First-principles data

| formula | space group | functional | cell volume per atom [Å^3/atom] | measured |
|---|---|---|---|---|
| Ba₂GaSe₄ | P2₁/c | HSEsol | 30 | - |
| Fe4O5 | Cmcm | DFT (LDA) | 9 | volume 9.94 Å³/atom (diffraction) |
| CsCl-type CsBr | Pm-3m | r²SCAN+rVV10 | 39 | - |
| ScMn₂ Laves phase | - | HSEsol | 18 | - |